PBE+D3(BJ) predicts that In4P2AsSb in P-4m2 (-0.75% biaxial strain in the (001) plane) has a strain-induced change in total energy of 0.732 meV per atom and an average of the two in-plane principal stresses (tension taken as positive) of -0.557 GPa. PET-MAD-S 1.6 (machine-learned potential) predicts that W2MoS9 in Cmmm has a Voigt–Reuss–Hill shear modulus of 37.66 GPa, an isotropic Young's modulus in the Voigt–Reuss–Hill (VRH) scheme of 97.37 GPa, a ν_VRH of 0.293, an aggregate compressional wave velocity VP of 5.801 km s⁻¹, a S-wave velocity of the polycrystalline material of 3.141 km s⁻¹ and a Debye temperature derived from elastic moduli of 346.7 K. SCAN gives RuRh in R-3m, No. 166 a cell volume per atom of 13.6 Å³/atom. DFT-PBE predicts that FeGe2 in Fmmm, No. 69 (+2% equibiaxial strain in (110)) (remark: doubtful: the run may have ended in a false, metastable or unconverged electronic or spin state) has an electronic density of states near the Fermi level (within about 0.4 eV) of 0.491 states/eV per atom and a maximum local spin moment of 1.358 μ_B. When unstrained FeGe2 (I4/mcm) is measured, the ordered moment is 1 μB (for Fe, 4.2 K, approximate). CHGNet 0.3.0 (machine-learned potential) gives Cd4P6ICl in C2, No. 5 (-0.8% equibiaxial strain in (010)) a strain-induced change in total energy of 0.237 meV per atom and an average of the two in-plane principal stresses (tension taken as positive) of -0.195 GPa. DFT-PBEsol predicts that AgCuMn2Sb2 in P-4m2 (+0.75% biaxial strain in the (001) plane) has a magnetic moment of 0.00 Bohr magnetons per atom. revPBE gives TaNb3C4 in P-6m2, No. 187 (remark: doubtful) an electronic density of states near the Fermi level (within about 0.2 eV) of 0.429 states/eV per atom. DFT-r2SCAN predicts that Sc3GaAl2N6 in Cm (+1.12% shear strain between [100] and [001]) has a calculated energy gap of 2.98 eV. GFN1-xTB (tight binding) predicts that Ga3AlP2As2 in Cm, No. 8 (uniaxial strain ε = -0.75% along [001]) has a strain-induced change in total energy of 0.332 meV per atom and a uniaxial stress (tension positive) of -0.651 GPa. DFT-PBEsol gives RuAl3 in P-6m2 an electronic density of states near the Fermi level (within about 0.2 eV) of 0.596 states/eV per atom and an average vF of 5.326 10⁵ m/s. DFT-PBEsol gives a 2D sheet of MoSeTe (isotropic in-plane strain of +4.5%) (remark: doubtful) an electronic density of states near the Fermi level (within about 0.2 eV) of 0.292 states/eV per atom. DFT-PBEsol predicts that fcc Cr has a cell volume per atom of 11.4 Å³/atom. Measurements on it find a volume of 12.46 Å³/atom (diffraction). PBEsol+D3(BJ) gives NaSb2 in Fd-3m, No. 227 a bulk modulus K of 46 GPa. DFT-PBEsol predicts that SiSe2 in I-42d (on the lattice of SiS2) (remark: doubtful) has a static relative permittivity of 10.8. MACE-MPA-0 (machine-learned potential) gives Ge3SSe2 in P-3m1, No. 164 (remark: without LO-TO splitting) a top zone-centre optical mode of 217 cm⁻¹. SevenNet-l3i5 (machine-learned potential) gives Ca3ZnO4 in P4/mmm, No. 123 (fixed Ca3CdO4 cell) a lowest zone-center optical phonon frequency (negative if imaginary) of -185.8 cm⁻¹.